Simulation summary

[HSE06] Cs2KRbTe2 [#115]: atomic volume = 55.0 Å^3/atom
[PBEsol] zinc-blende GaN [F-43m]: atomic volume = 11.4 Å^3/atom; vs expt.: GaN (P63mc): volume 11.52 Å³/atom (diffraction)
[DD-PBE0] Li2MgRb2Se4Zn [#21]: calculated bandgap = 3.79 eV
[r2SCAN+rVV10] Ta4CuIrAl4 [Amm2]: density of states within about 0.2 eV of the Fermi energy = 0.484 states/eV per atom
[Stillinger-Weber (force field)] Cd6S2SeTe3 [#1]: atomic volume = 29.6 Å^3/atom
[HISS] AsCd2CsKP [#12]: conduction-band effective mass = 0.10 m_0
[PET-MAD-S 1.6 (machine-learned potential)] AlNbRh2 [#225]: atomic volume = 15.0 Å^3/atom
[r2SCANh] CsKGeCl6 [F-43m]: calculated bandgap = 3.37 eV
[PET-OMat-S (machine-learned potential)] Ba2Sr2Zn [#123]: elastic constant C44 = 5.96 GPa, VRH Poisson's ratio = 0.293, polycrystalline longitudinal elastic wave velocity vl = 2.546 km/s, aggregate shear-wave velocity VS = 1.377 km/s, Debye temperature (elastic) = 121.9 K
[r²SCAN] C4CrNb3 [#221], +1% biaxial strain in the (001) plane: magnetization M = 0.29 Bohr magnetons per atom
[LDA] Al3InS6 [R3]: atomic volume = 17.8 Å^3/atom
[BEEF-vdW] As3PSe6 [Pm]: atomic volume = 26.6 Å^3/atom